First-principles data

Sc6GaP2 [Immm] by r²SCAN -> V/N 19.8 Å³ per atom
ZrTiB$_{4}$ [No. 191] by r²SCAN -> V/N 9.4 Å³ per atom
Sc4NiPd [F-43m] by r²SCAN -> V/N 19.3 Å³ per atom
RhPd$_{14}$Cu [No. 38] by r²SCAN -> V/N 14.8 Å³ per atom
C5H12CuIN2S [P-1] by r2SCAN+rVV10 -> V/N 10.9 Å³ per atom; vs experiment: volume = 11.63 Å³/atom (293 K, diffraction)
Y$_{2}$Au$_{5}$F$_{21}$ [No. 13] by r²SCAN -> V/N 15.2 Å³ per atom; vs experiment: volume = 15.16 Å³/atom (diffraction)
Y$_{5}$Se$_{7}$ [No. 12] by r2SCAN+rVV10 -> V/N 25.7 Å³ per atom
LiAc$_{2}$NpS$_{6}$ [No. 14] by r²SCAN -> V/N 24.7 Å³ per atom
NaScSn$_{2}$Cl$_{8}$ [No. 10] by r2SCAN+rVV10 -> V/N 27.2 Å³ per atom
SrGaC [C2/m] by r²SCAN -> V/N 22.3 Å³ per atom
Rb$_{2}$KCrF$_{6}$ [No. 225] by r2SCAN+U -> V/N 17.1 Å³ per atom; vs experiment: volume = 17.14 Å³/atom (diffraction)
NiIrGa [No. 8] by r²SCAN -> V/N 12.9 Å³ per atom
Eu$_{4}$Cl$_{9}$ [No. 15] by r2SCAN+rVV10 -> V/N 25.9 Å³ per atom
Ce$_{2}$N$_{2}$H [No. 164] by r²SCAN -> V/N 15.5 Å³ per atom
HfP$_{2}$S$_{8}$ [No. 12] by r2SCAN+rVV10 -> V/N 24.0 Å³ per atom
Pt$_{5}$Ga$_{3}$ [No. 65] by r²SCAN -> V/N 14.9 Å³ per atom; vs experiment: volume = 14.74 Å³/atom (diffraction)
Sr$_{2}$CaPuO$_{6}$ [No. 14] by r²SCAN -> V/N 15.0 Å³ per atom
Sr$_{2}$Zn$_{3}$Ge [No. 25] by r²SCAN -> V/N 25.0 Å³ per atom
CrGeS3 [R-3] by r2SCAN+rVV10 -> V/N 19.4 Å³ per atom
C$_{4}$H$_{9}$NOS$_{2}$ [No. 2] by r2SCAN+rVV10 -> V/N 9.7 Å³ per atom
Fe$_{3}$CrV$_{4}$O$_{16}$ [No. 5] by r2SCAN+U -> V/N 12.0 Å³ per atom
RbMnPdCl6 [Cm] by r2SCAN+U+rVV10 -> V/N 24.6 Å³ per atom
Rb$_{2}$CdSnSe$_{4}$ [No. 121] by r2SCAN+rVV10 -> V/N 29.9 Å³ per atom
C$_{13}$H$_{9}$Cu$_{2}$N$_{3}$O$_{4}$ [No. 7] by r2SCAN+rVV10 -> V/N 10.1 Å³ per atom
K3NaCu2F9 [P-3m1] by r²SCAN -> V/N 13.3 Å³ per atom
K$_{2}$InI$_{3}$ [No. 71] by r2SCAN+rVV10 -> V/N 42.4 Å³ per atom
BaAg$_{2}$Bi$_{2}$ [No. 129] by r2SCAN+rVV10 -> V/N 28.8 Å³ per atom
CrO(PO$_{4}$) [No. 9] by r2SCAN+U -> V/N 11.6 Å³ per atom
cubic barium plutonate by r2SCAN+U -> V/N 17.2 Å³ per atom; vs experiment: BaPuO3 (Pnma): volume = 16.84 Å³/atom (diffraction)
VBr$_{2}$ (vanadium(II) bromide) [No. 166] by r2SCAN+U+rVV10 -> V/N 25.7 Å³ per atom
hR3-calcium disilicide by r²SCAN -> V/N 22.4 Å³ per atom; vs experiment: CaSi2 (P-3m1): volume = 22.25 Å³/atom (diffraction)
Mg$_{5}$RhPt$_{6}$ [No. 71] by r²SCAN -> V/N 15.3 Å³ per atom